Computed values

Q: What does DFT-LDA give for trigonal GST-225 ((0001) biaxial strain, ε = -2.4%) (remark: without LO-TO splitting)?
A: The top optical phonon is 180 cm-1.
Measurements on unstrained Ge2Sb2Te5 (alloy, P-3m1) find a highest zone-centre phonon of 173.4 cm⁻¹ (Raman scattering at 633 nm).

Q: What does PET-OMat-S (machine-learned potential) give for CrTi3HfN5 [I4mm] (remark: without LO-TO splitting)?
A: The top optical phonon is 585 cm-1.

Q: What does PBE+D3(BJ) give for tetragonal Rb2CaH2Cl2 [P4/mmm]?
A: The static permittivity is 6.3.

Q: What does GGA-PBE give for orthorhombic ordered Ta0.5Nb0.5N [Imm2] (+3% [001] uniaxial strain)?
A: The lattice constant a is 2.930 Å, the lattice constant b is 5.754 Å, the lattice constant c is 5.267 Å, the density is 11.29 g/cm³, the mean distance to the nearest neighbour is 2.234 Å and the shortest distance from Nb to its first shell of neighbours is 2.236 Å.

Task: estimate the GGA-PBEsol result for monoclinic TaNbO5 [Pm] (under uniaxial strain of +2% in the [100] direction, other dimensions fixed) (remark: doubtful).
Answer: hole mass (harmonic mean over directions) 2.095 m_e

Task: estimate the GGA-PBEsol result for wurtzite InSb [P63mc] (+1.5% shear strain between [0001] and [11-20]) (remark: without LO-TO splitting).
Answer: top optical phonon 175 cm-1
Measurements on unstrained InSb (zinc blende, F-43m) find a highest zone-centre phonon of 180 cm⁻¹ (Raman spectroscopy).

Q: What does GGA-PBEsol give for hexagonal ScNi5 [P6/mmm] (-0.8% [0001] uniaxial strain)?
A: The density of states within about 0.2 eV of the Fermi level is 0.971 states/eV per atom, the spin polarisation near the Fermi level is -32.50 % and the largest spin moment on one atom is 0.389 μB.

Task: estimate the GGA-PBE result for TbV2B2 [Fddd].
Answer: volume 14.6 Å³/atom

Task: estimate the DFT-LDA result for tetragonal AuSbSe2 [P4mm].
Answer: computed band gap 0.00 eV

Task: estimate the GGA-PBEsol result for cubic YZn [Pm-3m] (using the LaZn cell parameters).
Answer: Poisson's ratio (Hill average) 0.201, longitudinal speed of sound in a polycrystal 3.770 km/s, transverse speed of sound in a polycrystal 2.306 km/s and elastic Debye temperature 258.9 K
Experimentally, unstrained YZn (Pm-3m) has a Debye temperature of 306.8 K (single crystal, from elastic constants, single-crystal elastic constants).

Task: estimate the GGA-PBEsol result for monoclinic HfZr2O6 [C2] (+1.2% [100] uniaxial strain).
Answer: energy relative to the unstrained cell 0.339 meV/atom and uniaxial stress, positive in tension 0.507 GPa

Q: What does GGA-PBE give for β-lithium metatitanate [C2/c] ((100) biaxial strain, ε = -1%)?
A: The lattice constant a is 5.113 Å, the lattice constant b is 8.747 Å, the lattice constant c is 9.700 Å, the density is 3.408 g/cm³, the mean distance to the nearest neighbour is 2.001 Å and the shortest distance from O to its first shell of neighbours is 1.960 Å.
Measurements on Li2TiO3 (C2/c) find a = 5.049, b = 8.807, c = 9.715 Å (powder X-ray diffraction, on the paper's own axes). Measurements on unstrained Li2TiO3 (β, C2/c) find a density of 3.413 g/cm³ (ceramic, biphasic sample, nominal 20 mol% Li2TiO3 in Li4SiO4, XRD Rietveld refinement).

Q: What does GGA-PBEsol give for rhombohedral TiAlO3 [R3c] (+2% [1-100] uniaxial strain)?
A: The mean transverse strain is -0.675 %.

Q: What does r²SCAN give for triclinic ordered CdS0.5Se0.5 [P1]?
A: The lattice constant a is 4.255 Å, the lattice constant b is 7.367 Å, the lattice constant c is 8.128 Å, the density is 5.136 g/cm³ and the mean distance to the nearest neighbour is 2.579 Å.

Task: estimate the revPBE result for tetragonal MnCd3O4 [P4/mmm].
Answer: volume 13.4 Å³/atom

Q: What does PBE+U give for tetragonal ordered SnSr0.5Ca0.5Ti2O6 [I4/mmm]?
A: The hole mass (harmonic mean over directions) is 0.884 m_e.